C28H18N2O2 (P21/c): theory against experiment

Volume. Calculations give 9.634 Å³/atom with optPBE-vdW, 9.265 Å³/atom with rVV10, 9.262 Å³/atom with r²SCAN+D4 and 9.195 Å³/atom with r²SCAN+D3(BJ). In the lab it is 9.75 Å³/atom (296 K, diffraction).

Highest zone-center phonon (calculated without LO-TO splitting). Calculations give 3551 cm⁻¹ with r²SCAN+D3(BJ) and 3421 cm⁻¹ with rVV10. In the lab it is 3376 cm⁻¹ (powder, infrared absorption in KBr).